Computed values

Pd3P2S8 in P-3m1 was studied in PBE+D3(BJ), where its mean atomic volume equals 22.3 Å³ per atom. Experiment gives Pd3P2S8 (P-3m1) a volume of 22.54 Å³/atom (diffraction).
Within DFT (PBE), ordered Al₀.₅Ga₀.₅Sb in P4̄m2, No. 115 is found to have a mean atomic volume of 30.3 Å³ per atom.
C₃Si₁₂Sn in P3m1, No. 156 was studied in GFN1-xTB (tight binding), where its mean atomic volume equals 18.0 Å³ per atom.
LiNaNb₂O₆ in R3, No. 146 was studied in DFT (PBE), where its mean atomic volume equals 12.4 Å³ per atom.
Within PET-MAD-S 1.6 (machine-learned potential), B₂NP in R3m, No. 160 is found to have a mean atomic volume of 8.8 Å³ per atom.
Ag₂CuI₄Na in P4̄2m, No. 111 was studied in DFT (PBE), where its mean atomic volume equals 36.0 Å³ per atom.
Within DFT (PBE), BaSi2 in P4332 is found to have a mean atomic volume of 25.6 Å³ per atom. When BaSi2 (P-3m1) is measured, the volume is 25.20 Å³/atom (diffraction).
Within DFT (PBE), BaS₁₂Sr₇Zn₄ in Pm, No. 6 is found to have a mean atomic volume of 24.5 Å³ per atom.
Within PET-OMat-S (machine-learned potential), CaClMoS₂ in I4̄m2, No. 119 is found to have a mean atomic volume of 24.6 Å³ per atom.
Within PET-MAD-S 1.6 (machine-learned potential), C54-titanium disilicide is found to have a mean atomic volume of 13.9 Å³ per atom. When it is measured, the volume is 14.14 Å³/atom (diffraction).
Within r2SCAN meta-GGA, TaNbC in P3m1 is found to have a mean atomic volume of 14.0 Å³ per atom.
CdMn₂Si in P4/mmm, No. 123 was studied in PET-OMat-S (machine-learned potential), where its mean atomic volume equals 14.0 Å³ per atom.
Within DFT-LDA, Se₂Te₂TiZr in Pm, No. 6 is found to have a mean atomic volume of 24.5 Å³ per atom.
CoMnO₆Sn₂ in R3, No. 146 was studied in DFT (PBE) (remark: not the ground state), where its mean atomic volume equals 11.9 Å³ per atom.
GeHgSe₂ in Pmn2₁, No. 31 was studied in DFT (PBEsol), where its mean atomic volume equals 23.4 Å³ per atom.
Within DFT (PBEsol), AsBiNi₂ in P6̄m2, No. 187 is found to have a mean atomic volume of 16.4 Å³ per atom.
AuCuIn₂ in P3̄m1, No. 164 was studied in PET-OMat-S (machine-learned potential), where its mean atomic volume equals 21.3 Å³ per atom.
Within DFT (PBE), CoFe₂Ni in P4/mmm, No. 123 is found to have a mean atomic volume of 11.5 Å³ per atom.
Within DFT (PBE), CHf₃N₂ in Fmmm, No. 69 is found to have a mean atomic volume of 12.0 Å³ per atom.
Ce₂O₆Zr in P3̄m1, No. 164 was studied in DFT (PBEsol), where its mean atomic volume equals 12.3 Å³ per atom.
magnesium orthotellurate in R3̄, No. 148 was studied in MACE-MPA-0 (machine-learned potential), where its mean atomic volume equals 11.4 Å³ per atom.
Within vdW-DF-C09, Ca2ZnWO6 in P21/c is found to have a mean atomic volume of 11.6 Å³ per atom.
Al5As3Sb2 in R3m was studied in MACE-MPA-0 (machine-learned potential), where its mean atomic volume equals 25.7 Å³ per atom.
Fe₂PdPt in Pmmm, No. 47 was studied in DFT (PBEsol), where its mean atomic volume equals 13.3 Å³ per atom.